Computed values

PBEsol gives Sc2GaN3 (I4/mmm, #139) a mean atomic volume of 10.7 Å³/atom.

PBEsol gives zinc-blende aluminum arsenide (F-43m, #216) (uniaxial strain ε = +3% along [110]) a K_0 of 68 GPa. Experimentally, unstrained AlAs (zincblende, F-43m) has a bulk modulus of 74 GPa.

vdW-DF-C09 gives rock-salt BaSe (Fm-3m) (-1.5% uniaxial strain along [110]) (remark: doubtful) a conduction-band effective mass of 0.36 m_0.

SCC-DFTB (tight binding) gives lonsdaleite silicon (uniaxial strain ε = +1.5% along [11-20]) a strain energy of 2.265 meV/atom and a longitudinal stress in uniaxial tension (+) or compression (−) of 2.368 GPa.

GFN1-xTB (tight binding) gives GeSiC2 (R3m) (+1.6% biaxial strain in the (0001) plane) a computed lowest direct band-gap energy E_dir of 1.998 eV.

PBEsol gives InScAl2N4 (R-3m, #166) an elastic stiffness coefficient c13 of 93.49 GPa, an elastic stiffness coefficient c33 of 491.4 GPa, an elastic stiffness coefficient c44 of 133.0 GPa, a Poisson's ratio (Voigt–Reuss–Hill average) of 0.229, a longitudinal wave speed c_L in a polycrystal of 8.700 km s⁻¹ and a transverse sound velocity v_t of the polycrystalline aggregate of 5.159 km s⁻¹.

r2SCAN predicts that body-centered cubic metallic lithium ((001) biaxial strain, ε = -0.8%) has a phonon-limited basal-plane resistivity at 300 K of 10.02 μΩ-cm, a phonon-induced electrical resistivity in the c direction at 300 K of 9.601 μΩ-cm, a λ of 0.432 and a conduction-electron mean free path at 300 K of 12.88 nm. As measured, unstrained Li (Im-3m) has a resistivity of 9.32 μΩ cm (295 K, ideal, residual resistivity subtracted) and a resistivity of 9.28 μΩ cm (polycrystal, 293 K, handbook value). As measured, unstrained Li (phase not stated) has an electron–phonon coupling constant of 0.41 (empirical, from tunnelling, Tc and specific heat).

PBEsol gives perovskite barium tin oxide (under 5 GPa pressure) a Poisson's ratio (Voigt–Reuss–Hill average) of 0.250, a longitudinal wave speed c_L in a polycrystal of 6.550 km s⁻¹, a transverse sound velocity v_t of the polycrystalline aggregate of 3.783 km s⁻¹ and a Debye temperature from elastic constants of 523.2 K. When BaSnO3 (cubic, Pm-3m) is measured, the transverse speed of sound is 3333 m/s (single crystal, 298 K, flux-grown). When BaSnO3 (cubic, Pm-3m) at ambient pressure is measured, the Poisson's ratio is 0.22 (ceramic, 298 K, about 95% dense, derived from measured E and G), the longitudinal speed of sound is 6373 m/s (ceramic, about 95% dense, ultrasonic pulse-echo) and the Debye temperature is 497 K (single crystal, calorimetric).

GW (G0W0 from PBE) predicts that VFeSb (F-43m, #216) has a computed energy gap of 0.20 eV.

r2SCAN predicts that cuprite (dicopper oxide) (under 16 GPa pressure) has a harmonic average of the effective mass of holes over crystal directions of 0.294 m_0. Measurements on Cu2O (cuprite, Pn-3m) at ambient pressure find a hole mass of 0.58 m_e.

PET-OMat-S (machine-learned potential) gives ordered Nb0.5Ta0.5Mo (Cmmm, #65) a formation energy per atom of -0.08 eV/atom.

PET-OMAD-S (machine-learned potential) gives wurtzite AlN (P63mc) (+2% uniaxial strain along [11-20]) a mean atomic volume of 10.6 Å³/atom. In the lab, unstrained AlN (P63mc) shows a volume of 10.43 Å³/atom (diffraction).